Calculated properties

Within DFT-HSE06, GaAl3BP5 (#160) (+1% biaxial strain in the (10-10) plane, other dimensions held) is found to have a calculated smallest direct gap of 1.788 eV.

La2YScO6 (P-6m2) was studied in AM05, where its calculated smallest direct gap equals 1.621 eV.

Within TASK, K2TeI6 (#148) is found to have a calculated smallest direct gap of 2.503 eV.

O (#12) (at 4.5 GPa) was studied in RS-DDH, where its calculated smallest direct gap equals 2.078 eV.

Within DFT-HSE06, BaCuSb (#194) (+0.5% biaxial strain in the (10-10) plane) (remark: doubtful: the gap is so narrow that the bands may be crossed or inverted) is found to have a calculated smallest direct gap of 0.599 eV.

tellurite (TeO2) (at 4 GPa) was studied in DD-r²SCANH, where its calculated smallest direct gap equals 3.700 eV. Experimentally, TeO2 (Pbca) at ambient pressure has an optical gap of 3.7 eV (optical absorption).

Rb2SiSb2 (#72) (+1% biaxial strain in the (010) plane, other dimensions held) was studied in DFT-HSE06, where its calculated smallest direct gap equals 1.440 eV, its strain energy per atom equals 1.133 meV/atom and its average in-plane stress (tensile positive) equals 0.448 GPa.

Within DFT-PBEsol, Cd3Se2Te (#157) is found to have a calculated smallest direct gap of 0.360 eV.

KScTe2 (#166) (on the lattice of RbScTe2) was studied in DFT-PBEsol, where its calculated smallest direct gap equals 1.222 eV.

Within HSE03, layered perovskite Sr2TiO4 (+3% uniaxial strain along [110]) is found to have a calculated smallest direct gap of 3.290 eV.

Within DFT-HSE06, Cu2CdSiSe2Te2 (#42) (-2.25% biaxial strain in the (100) plane, other dimensions held) is found to have a calculated smallest direct gap of 1.272 eV, a strain energy per atom of 11.48 meV/atom and an average in-plane stress (tensile positive) of -3.192 GPa.

Within DFT-r2SCAN, PbTi2SnO6 (#38) is found to have a calculated smallest direct gap of 1.562 eV.

Within optB88-vdW, PtGe2O4 (#14) is found to have a calculated smallest direct gap of 0.635 eV.

Ag3ZrF7 (#160) was studied in r²SCANh, where its calculated smallest direct gap equals 2.903 eV and its median energy of optical transitions equals 11.01 eV.

CaSnSb2O8 (#12) (on the lattice of SrSnSb2O8) was studied in DFT-HSE06, where its calculated smallest direct gap equals 3.097 eV.

Within DFT-HSE06, Pb4SnS2Se3 (#166) is found to have a calculated smallest direct gap of 0.552 eV.